Calculated properties

HSE06@PBE gives a 2D slab of WS2 (tungsten disulphide) (+1% in-plane biaxial strain) a calculated VBM–CBM gap of 2.16 eV.
mBJ+SOC predicts that ordered SnS0.5Se0.5 [No. 166] (at the lattice parameters of Pb2SSe) has a calculated VBM–CBM gap of 0.00 eV.
When unstrained SrTiO3 (Pm-3m) is measured, the band gap is 3.2 eV (298 K). PBE0 gives cubic strontium titanium oxide (-1.2% strain applied along the [111] axis) a calculated VBM–CBM gap of 4.04 eV.
GGA-PBE gives K2AgRuF6 [No. 225] a calculated VBM–CBM gap of 0.00 eV.
DFT-LDA gives SnGeSi4O12 [C2] (+2% biaxial strain in the (001) plane) a calculated VBM–CBM gap of 3.45 eV.
GGA-PBEsol predicts that PtPdSi2 [No. 31] (-1.5% strain applied along the [010] axis) has a calculated VBM–CBM gap of 0.00 eV.
GGA-PBE gives Mg3Cd3SeTe5 [No. 156] (+3% shear, axes [11-20] and [1-100]) a calculated VBM–CBM gap of 1.09 eV.
Experimentally, InS (Pnnm) has a band gap of 1.9 eV (orthorhombic). GW (G0W0@PBEsol) predicts that orthorhombic indium monosulfide has a calculated VBM–CBM gap of 1.48 eV.
Measurements on InN (zincblende, F-43m) at ambient pressure find a band gap of 0.61 eV (direct). mBJ gives InN [F-43m] (at 3 GPa) a calculated VBM–CBM gap of 0.59 eV.
Experimentally, LaScO3 (Pnma) has a band gap of 6.0 eV (onset of optical conductivity). WC gives LaScO3 [P2/m] a calculated VBM–CBM gap of 2.76 eV.
HSE predicts that MgZnNF [No. 187] (biaxially strained by -2% in the (0001) plane) has a calculated VBM–CBM gap of 0.96 eV.
Experimentally, SiO2 (P42/mnm) has an optical gap of 8.75 eV (single crystal, 290 K, optical absorption threshold). PBE0@PBE predicts that stishovite (silicon dioxide) [No. 136] has a calculated VBM–CBM gap of 8.26 eV.
r²SCAN gives LiAuRe2O8 [I-4] a calculated VBM–CBM gap of 1.60 eV.
As measured, unstrained HgGa2S4 (defect chalcopyrite, I-4) has a band gap of 2.84 eV (298 K). HSE06@PBE predicts that HgGa2S4 (mercury thiogallate) [No. 40] (under biaxial strain of +2.4% in the (001) plane, other dimensions fixed) has a calculated VBM–CBM gap of 1.57 eV.
PBE+D3(BJ) gives BiVSe4 [P-6m2] (+1% biaxial strain in the (0001) plane) a calculated VBM–CBM gap of 0.00 eV.
In the lab, Bi4Ti3O12 (phase not stated) shows a band gap of 2.9 eV (photocatalyst sample). HSEsol gives Bi4Ti3O12 [C2/m] a calculated VBM–CBM gap of 3.11 eV.
SCAN predicts that ordered W0.5Mo0.5Te2 [No. 187] (biaxially strained by +3% in the (0001) plane) has a calculated VBM–CBM gap of 0.65 eV.
As measured, LiTaO3 (R3c) has a band gap of 4.8 eV (powder, UV-vis diffuse reflectance). PBE0@PBE gives paraelectric lithium tantalate a calculated VBM–CBM gap of 5.81 eV.
HSE06@PBE gives a 2D slab of ordered W0.5Mo0.5Se2 (+1.5% in-plane uniaxial strain perpendicular to the shortest lattice vector, other dimensions fixed) a calculated VBM–CBM gap of 2.05 eV.
Experimentally, unstrained NbP (non-centrosymmetric tetragonal, I41md) has a band gap of 0 eV (metallic, no gap). MS2 predicts that NbP (niobium phosphide) [No. 187] (biaxially strained by -0.75% in the (0001) plane) has a calculated VBM–CBM gap of 0.00 eV.
GGA-PBE gives AlBNP [No. 187] (+1% strain applied along the [11-20] axis) (remark: doubtful: the gap is so narrow that the bands may be crossed or inverted) a calculated VBM–CBM gap of 0.13 eV.
r2SCANh gives SrSnCrNbO6 [No. 216] (remark: not the ground state) a calculated VBM–CBM gap of 2.69 eV.
GGA-PBE predicts that Hf3TiAl2C2 [P-3m1] (+1.5% biaxial strain in the (0001) plane) has a calculated VBM–CBM gap of 0.00 eV.
PBE+D3 predicts that GaAlBi2 [R3m] has a calculated VBM–CBM gap of 0.00 eV.
PBE0@PBE predicts that SrBiO2I [No. 63] (biaxially strained by -0.5% in the (010) plane) has a calculated VBM–CBM gap of 4.55 eV.
In the lab, unstrained CaB6 (Pm-3m) shows a band gap of 1.0 eV. PBE+D4 predicts that CaB6 (calcium hexaboride) [No. 221] (biaxially strained by +2.4% in the (110) plane) has a calculated VBM–CBM gap of 0.00 eV.
PBE0@PBE gives NaTaS3 [Cc] (at 2 GPa) a calculated VBM–CBM gap of 1.43 eV.
r²SCAN gives GeZrO3 [No. 38] a calculated VBM–CBM gap of 2.79 eV.
HSE03 gives KBSi2O6 [No. 19] (pressurized to 3 GPa) a calculated VBM–CBM gap of 7.32 eV.
r²SCAN predicts that Pb3HfZr2O9 [No. 65] (at the lattice parameters of Pb3HfTi2O9) has a calculated VBM–CBM gap of 2.92 eV.
HSE06@PBE predicts that a 2D slab of SnS2 (tin(IV) sulfide) has a calculated VBM–CBM gap of 2.36 eV.
Experimentally, BaZr0.5Sn0.5O3 (alloy, Pm-3m) at ambient pressure has a band gap of 4.2 eV (UV-vis diffuse reflectance at room temperature). r²SCAN gives Ba2ZrSnO6 [No. 123] (pressurized to 8 GPa) a calculated VBM–CBM gap of 4.54 eV.